According to r2SCAN, Ta3NbC5 (Cm) has a mean atomic volume of 12 Å3/atom.

According to PBEsol, W3MoNb12 (I4/mmm) has a mean atomic volume of 17 Å3/atom.

According to PBEsol, Bi3O4Cl (P4/mmm) has a mean atomic volume of 17 Å3/atom. In the lab, Bi3O4Cl (C2/c) shows a volume of 18.66 Å³/atom (293 K, diffraction).

According to r2SCAN, La2ZnPtO6 (R-3) has a mean atomic volume of 13 Å3/atom.